Formula; Symmetry; Case; Functional; Remark; Result; expt.
Hg₂Mg₂S₃Se; R3m; -; PBEsol; -; ΔHf -0.77 eV per atom; -
TiAuZn2; P4/mmm; -; PBEsol; -; "DOS within ~0.2 eV of EF 0.953 states/eV per atom; avg. Fermi velocity vF 3.552 10⁵ m/s"; -
Al₇PAs₆; R3m; -; PBEsol; -; CBM effective mass 0.32 m_e; -
In₅AsAlP₇; R3m; (0001) plane strained biaxially by -3%, remaining dimensions unchanged; OFR2; -; DOS within ~0.4 eV of EF 0.169 states/eV per atom; -
Cd₂HgSSe₂; Cm; -; SCAN; -; harmonic mean of the directional hole effective masses 0.142 m_e; -
Ga₂IrTi₅; I4/mmm; -; MACE-MPA-0 (machine-learned potential); -; ΔHf -0.49 eV per atom; -
RbSbF₄; C2; -; r²SCAN; -; "polycrystalline shear modulus in the Voigt-Reuss-Hill approximation 8.29 GPa; VRH-averaged elastic modulus E 21.88 GPa; speed of sound (longitudinal, polycrystalline) 2.771 km s⁻¹; speed of sound (shear waves, polycrystal) 1.428 km s⁻¹; Debye temperature from elastic constants 177.5 K"; -
Al₂Cu₂PtRu; Fmm2; -; PET-OMAD-S (machine-learned potential); -; ΔHf -0.09 eV per atom; -
In₂Sn₂Te₅; P3̄m1; -; LAK; doubtful: it includes the strain energy of another functional's geometry; ΔHf -0.22 eV per atom; -
Sn₃AlY₁₂; P4/mmm; fixed La₁₂AlSn₃ cell; r²SCAN; -; DOS within ~0.4 eV of EF 1.451 states/eV per atom; -
CoRu₃NbTi₃; P4mm; -; r²SCAN; -; "c13 146.4 GPa; c33 355.3 GPa; c44 90.57 GPa; max. atomic spin moment ms 1.670 μB; polycrystalline Poisson's ratio ν (Hill average) 0.298; speed of sound (longitudinal, polycrystalline) 6.404 km s⁻¹"; -
Zr2FeIr; P4/mmm; spins up-up-down; rev-vdW-DF2+SOC; -; "DOS within ~0.4 eV of EF 0.747 states/eV per atom; max. atomic spin moment ms 1.186 μB; maximum on-site orbital magnetic moment (absolute value) 0.022 μB"; -
SiNiGe; Pnma; -; r2SCAN-L; -; calculated band-gap energy 0.00 eV; -
Nb8Ru; I4/mmm; -; SG4; -; DOS within ~0.2 eV of EF 1.001 states/eV per atom; -
GaAlS₂; Cm; -; LDA; doubtful; CBM effective mass 0.50 m_e; -
Si5Ge6C; P3m1; -; PET-OMAD-S (machine-learned potential); -; lowest ω_opt(Γ) (< 0 if imaginary) 46.80 cm⁻¹; -
Ta₂Zr₂C₃; C2/m; -; PBEsol; -; calculated band-gap energy 0.00 eV; -
Co₁₀RhRu₅; C222; -; PET-OMat-S (machine-learned potential); -; "polycrystalline shear modulus in the Voigt-Reuss-Hill approximation 117.5 GPa; VRH-averaged elastic modulus E 280.6 GPa; polycrystalline Poisson's ratio ν (Hill average) 0.194; speed of sound (longitudinal, polycrystalline) 5.424 km s⁻¹; speed of sound (shear waves, polycrystal) 3.342 km s⁻¹; Debye temperature from elastic constants 482.0 K"; -
TiAg2Al; Fm-3m; -; HSE06; -; lowest ω_opt(Γ) (< 0 if imaginary) 114.7 cm⁻¹; -
ZrHf₅Sc₂N₈; I4/mmm; -; r²SCAN; -; mean atomic volume 11.5 Å3/atom; -
Ga2TaSbO8; Cmmm; -; PBEsol; -; CBM effective mass 0.56 m_e; -
Ni3In; P63/mmc; -; MACE-MPA-0 (machine-learned potential); -; "c44 57.94 GPa; polycrystalline Poisson's ratio ν (Hill average) 0.333; speed of sound (longitudinal, polycrystalline) 4.943 km s⁻¹; speed of sound (shear waves, polycrystal) 2.472 km s⁻¹; Debye temperature from elastic constants 350.7 K"; Debye temperature 297 K (single crystal, calorimetric, low-temperature specific heat)
Cr₃C₂; Cmcm; uniaxial strain ε = -1.2% along [010]; r²SCAN; -; "distance from chromium to the furthest atom in its first coordination sphere 2.134 angstrom; mean ε_trans 0.342 %"; -
Fe3Pt2; P-3m1; -; EAM (force field); -; bulk modulus K 209 GPa; -
RhBiSe; P213; -; HSE06; -; calculated band-gap energy 0.74 eV; -
Pd₉Fe₇; I4/mmm; -; SevenNet-l3i5 (machine-learned potential); "not the ground state; doubtful: it relaxed to a cell whose proportions differ from the given one's by over 8%"; mean atomic volume 14.1 Å3/atom; -
ScBiTe₃; R3m; -; PBEsol; -; harmonic mean of the directional hole effective masses 0.229 m_e; -
Sr₃BaO₈; Fmmm; uniaxial strain ε = -1% along [001]; PBEsol; -; "elastic strain energy 1.011 meV/atom; σ_uniaxial (tensile > 0) -1.944 GPa"; -
GaIn₂Mg₃Ca₃; P6̄2m; -; r²SCAN; -; "unit cell dimension a 7.989 angstrom; lattice parameter c 4.283 angstrom; theoretical density 3.454 g/cc; avg. NN distance rNN 3.042 angstrom"; -
Au₄Mo; I4/m; -; vdW-DF2; -; ΔHf 0.29 eV per atom; -
AuCu₄Tb; F4̄3m; -; PBEsol; -; "theoretical density 11.73 g/cc; avg. NN distance rNN 2.613 angstrom; unit cell dimension a 7.017 angstrom; average distance from the Cu site to its 6 nearest neighbors 2.481 angstrom"; a = 7.175 Å (AuBe5 type)
RhCo₄RuMoTa; Amm2; uniaxial strain ε = +1.5% along [100]; HSE06; -; "DOS within ~0.2 eV of EF 0.459 states/eV per atom; elastic strain energy 3.962 meV/atom; σ_uniaxial (tensile > 0) 6.980 GPa"; -